Calculated properties

WSeTe, sheet, uniaxially strained by -0.5% along a shortest lattice vector by PBEsol => in-plane transverse strain 0.079 %
ordered Ga0.25Al0.75N (No. 166), +0.75% biaxial strain parallel to (11-20) by MACE-MPA-0 (machine-learned potential) => strain energy per atom 1.682 meV per atom, mean in-plane stress (negative in compression) 4.080 GPa
tungsten disulfide (No. 194), uniaxial strain ε = -1.2% along [11-20] by PBE+D3(BJ) => c 12.14 angstrom, ρ 7.953 g/cm3, average distance from each atom to its closest neighbor 2.402 angstrom, shortest W nearest-neighbour distance 2.402 angstrom, longest W–neighbour distance in the first coordination sphere 2.411 angstrom, average Poisson strain 0.198 %; vs experiment: unstrained WS2 (hexagonal, P63/mmc): density = 7.5 g/cm³ (298 K); unstrained WS2 (tungstenite, P63/mmc): a = 3.154, c = 12.362 Å
YInF6 (P4/mmm), -1.5% biaxial strain in the (110) plane by r²SCAN (remark: doubtful) => hole conductivity effective mass (directional harmonic mean) 3.434 m₀
ordered Cd0.5Mg0.375Zn0.125Te (No. 119), at a pressure of 0.5 GPa by PBE => average volume per atom 34.9 Å³/atom
Cs3BrI2 (No. 139) by PBEsol => hole conductivity effective mass (directional harmonic mean) 1.129 m₀, Hill shear modulus 4.76 GPa, Young's modulus E in the Hill approximation 12.41 GPa, elastic stiffness coefficient c11 16.58 GPa, elastic stiffness coefficient c12 11.95 GPa
PbZnSe2 (No. 156), at a pressure of 2 GPa by PBE0@PBE => theoretical direct gap Eg,dir 2.552 eV
ScVPSb (No. 186) by PBE => average volume per atom 18.7 Å³/atom
BaLa3Sb3S (No. 187), at a pressure of 1.5 GPa by PET-OMat-S (machine-learned potential) => average volume per atom 38.6 Å³/atom
ordered Ge0.5Sn1.5ZnO3 (No. 99) by HSE06 => theoretical electronic band gap 2.00 eV
NbGeO4 (Cmmm) by MACE-MPA-0 (machine-learned potential) (remark: without LO-TO splitting) => highest phonon wavenumber at q = 0 (without LO–TO splitting) 609 cm⁻¹
RuPdNi2Ge4 (No. 6), +1% biaxial strain parallel to (001) by MACE-MPA-0 (machine-learned potential) => strain energy per atom 1.563 meV per atom, mean in-plane stress (negative in compression) 1.673 GPa
SrTiO2Se (No. 25), at a pressure of 5 GPa by LDA (remark: without LO-TO splitting) => highest phonon wavenumber at q = 0 (without LO–TO splitting) 716 cm⁻¹
ordered Ta0.5Nb0.5C (No. 123) by PET-MAD-S 1.6 (machine-learned potential) => Hill shear modulus 134.1 GPa, Young's modulus E in the Hill approximation 337.9 GPa, elastic stiffness coefficient c11 401.9 GPa, elastic stiffness coefficient c12 231.9 GPa, elastic stiffness coefficient c13 67.75 GPa, elastic stiffness coefficient c33 574.8 GPa
MoSeTe (No. 186), at a pressure of 2 GPa by rev-vdW-DF2 => hole conductivity effective mass (directional harmonic mean) 1.065 m₀
ordered W0.5Mo0.5SSe (No. 8) by PBE+D3(BJ) => theoretical direct gap Eg,dir 1.041 eV; vs experiment: W0.5Mo0.5SSe (alloy, P63/mmc): optical gap = 1.74 eV (nanostructure, UV-Vis absorbance)